First-principles data

r2SCAN meta-GGA gives Sc2TaAg (space group P4/mmm) a volume per atom of 20.0 Å³ per atom.

r2SCAN meta-GGA gives CaAu4Zn2Al (space group R-3m) a volume per atom of 18.4 Å³ per atom.

r2SCAN+U predicts that Fe2P5O15 (space group Pc) has a volume per atom of 12.3 Å³ per atom.

r2SCAN meta-GGA predicts that SrZn2F6 (space group C2/m) has a volume per atom of 14.6 Å³ per atom.

r2SCAN meta-GGA gives Pt2As (space group C2/m) a volume per atom of 16.5 Å³ per atom.

r2SCAN+rVV10 predicts that Lu2NBr3 (space group C2/m) has a volume per atom of 24.4 Å³ per atom.

r2SCAN meta-GGA predicts that TiTa6Mo2 (space group C2/m) has a volume per atom of 17.4 Å³ per atom.

r2SCAN meta-GGA gives FeRh6Al5 (space group Cmmm) a volume per atom of 13.2 Å³ per atom.

r2SCAN meta-GGA predicts that CeGeO (space group I4/mmm) has a volume per atom of 19.5 Å³ per atom.

r2SCAN+rVV10 gives POCl3 (space group Pnma) a volume per atom of 23.5 Å³ per atom.

r2SCAN meta-GGA gives BaIn3Ga (space group Cmcm) a volume per atom of 28.1 Å³ per atom.

r2SCAN meta-GGA gives Rh2Bi3 (space group P63/mmc) a volume per atom of 23.4 Å³ per atom.

r2SCAN meta-GGA gives Ba2Zn3Ge (space group Fmmm) a volume per atom of 28.0 Å³ per atom.

r2SCAN meta-GGA gives YRh2B (space group P6222) a volume per atom of 15.4 Å³ per atom.

r2SCAN meta-GGA predicts that Ba2Cu3AmO6 (space group P4/mmm) has a volume per atom of 14.9 Å³ per atom.

r2SCAN meta-GGA predicts that Hf4NbGa3 (space group I4/mcm) has a volume per atom of 18.7 Å³ per atom.

r2SCAN+rVV10 gives Ba2MnZrTe5 (space group Cmc21) a volume per atom of 34.2 Å³ per atom.

r2SCAN meta-GGA gives VCo2Pt (space group P4/mmm) a volume per atom of 12.4 Å³ per atom.

r2SCAN meta-GGA gives Ni7InSb2 (space group I4/mmm) a volume per atom of 14.4 Å³ per atom.

r2SCAN meta-GGA predicts that Ce2YRu2 (space group C2/c) has a volume per atom of 22.6 Å³ per atom.

r2SCAN+rVV10 predicts that CsRb2GaAs2 (space group Ibam) has a volume per atom of 35.2 Å³ per atom.

r2SCAN+rVV10 predicts that Rb2BaSrBr6 (space group P21/c) has a volume per atom of 39.3 Å³ per atom.

r2SCAN meta-GGA predicts that CaRuSn2 (space group Cmcm) has a volume per atom of 22.3 Å³ per atom.

r2SCAN meta-GGA predicts that ThAs2 (space group P4/nmm) has a volume per atom of 24.2 Å³ per atom. Experimentally, it has a volume of 23.86 Å³/atom (diffraction).